Compound & Space group & Case & Method & Remark & Result & experiment \\
\hline
Co$_3$Zn$_2$Ge$_2$ (cobalt zinc germanide) & R$\bar{3}$m, no. 166 & Pd substitutional on Co (11-fold site), 1 in 12 & DFT-PBEsol & - & D(E) averaged from about 0.4 eV below to about 0.4 eV above E$_F$ 0.648 states/eV per atom & - \\
Mg4AuZn3 & R-3m & (10-10) surface, 5.3 Å film & DFT (r2SCAN) & - & E$_{surf}$ 0.8 J m-2 & - \\
AgInS2 & Pna21 & - & r²SCAN+D4 & - & cell volume per atom 24 Å^3/atom & volume = 24.22 Å³/atom (diffraction) \\
Pt$_6$Cu$_5$As (platinum copper arsenide) & Immm, no. 71 & (001) facet, 17.6 Å film & SevenNet-0 (machine-learned potential) & - & E$_{surf}$ 1.8 J m-2 & - \\
Bi$_4$Sb$_2$Se$_9$ & P$\bar{1}$, no. 2 & - & PBEsol+D3(BJ) & - & computed band-gap energy 0.3 eV & - \\
Np-Rh-In compound Np$_2$Rh$_2$In & P4/mbm, no. 127 & (100) facet, 3.7 Å film & hybrid DFT (HSE06) & doubtful: it includes the strain energy of another functional's geometry & E$_{surf}$ 1.0 J m-2 & - \\
FrOsF$_6$ (francium osmium fluoride) & R$\bar{3}$, no. 148 & neutral native F interstitial, 24-atom cell & hybrid DFT (HSE06) & doubtful & computed largest E$_g$ near the Fermi energy 2.141 eV; computed E$_{gap}$ (HOMO-LUMO) 1.184 eV; net spin magnetisation per cell 8 Bohr magnetons; largest single-site spin moment (m$_{max}$) 2.339 Bohr magnetons & - \\
PdSnS & P213 & neutral S vacancy, 24-atom cell & DFT (r2SCAN) & - & average outward breathing displacement of the defect's nearest neighbours 0.075 Å; greatest distance moved by any host atom 0.210 Å & - \\
Co4Pd & R-3m & (10-11) surface, 6.6 Å film & DFT (r2SCAN) & - & magnetization M 1.6 Bohr magnetons per atom & - \\
ThSi2-type YSi$_2$ & I4$_1$/amd, no. 141 & Bi substitutional on Si, 1 in 20 & hybrid DFT (HSE06) & doubtful: it includes the strain energy of another functional's geometry & substitution energy E$_{sub}$ 1.6 eV & - \\
Sc-Pt-Ni-Ga compound ScPtNiGa & P$\bar{6}$m2, no. 187 & - & hybrid DFT (HSE06) & - & computed band-gap energy 0.0 eV & - \\
CsKNiCl$_5$ (cesium potassium nickel chloride) & Imm2, no. 44 & - & hybrid DFT (HSE06) & - & magnetization M 0.1 Bohr magnetons per atom & - \\
Sr$_2$Cu$_4$AlGe$_3$ (strontium copper aluminum germanide) & C222, no. 21 & Pd substitutional on Cu (site 3 of 3), 1 in 12 & PET-OMat-S (machine-learned potential) & - & substitution energy E$_{sub}$ -1.0 eV & - \\
Au$_2$TaZr$_7$C$_4$As$_2$ & Cm, no. 8 & close pair & DFT (r2SCAN) & - & D(E) averaged from about 0.4 eV below to about 0.4 eV above E$_F$ 0.481 states/eV per atom & - \\
Ca-Ag compound Ca$_2$Ag & I4/mcm, no. 140 & neutral Ca-site vacancy, 24-atom cell, Ag-rich & MACE-MPA-0 (machine-learned potential) & - & formation energy E$_f$ 0.9 eV & - \\
Cd9Se3Te5S & P3 & far pair & B1WC & - & computed largest E$_g$ near the Fermi energy 1.153 eV; computed E$_{gap}$ (HOMO-LUMO) 1.153 eV & - \\
Ca-Pd-In compound Ca$_2$Pd$_2$In & C2/c, no. 15 & - & DFT (r2SCAN) & - & mean Pd–neighbor distance (10 nearest neighbors) 3.005 Å & - \\
SrCuNiP$_2$ (strontium copper nickel phosphide) & I$\bar{4}$m2, no. 119 & Zn substitutional on Ni, 1 in 5 & r²SCAN+rVV10 & - & D(E) averaged from about 0.4 eV below to about 0.4 eV above E$_F$ 0.268 states/eV per atom & - \\
SnMgSi$_2$O$_6$ & C2/c, no. 15 & (001) facet, 10.3 Å film & DFT (LDA) & doubtful: it includes the strain energy of another functional's geometry & E$_{surf}$ 0.9 J m-2 & - \\
Ni-Zn compound NiZn$_{13}$ & C2/m, no. 12 & (110) facet, 12.0 Å film & PET-OMat-S (machine-learned potential) & - & E$_{surf}$ 0.8 J m-2 & - \\
Au-Ag-In compound Au$_3$Ag$_7$In$_2$ & P2/m, no. 10 & - & r²SCAN-L & - & D(E) averaged from about 0.4 eV below to about 0.4 eV above E$_F$ 0.310 states/eV per atom & - \\
V$_2$MoB$_4$ (vanadium molybdenum boride) & Immm, no. 71 & (100) facet, 4.5 Å film & hybrid DFT (HSE06) & doubtful: it includes the strain energy of another functional's geometry & E$_{surf}$ 3.7 J m-2 & - \\
Ga$_6$AlSb$_7$ (gallium aluminum antimonide) & R3, no. 146 & neutral Al on the Ga site (site 2 of 2), 28-atom cell & PBE0 & - & computed largest E$_g$ near the Fermi energy 1.790 eV; computed E$_{gap}$ (HOMO-LUMO) 1.790 eV & - \\
ordered Ta$_{0.8}$Nb$_{0.2}$N & Cm, no. 8 & vanadium substitutional on Ta (site 3 of 4), 1 in 12 & r²SCAN+SOC & - & D(E) averaged from about 0.4 eV below to about 0.4 eV above E$_F$ 0.053 states/eV per atom & - \\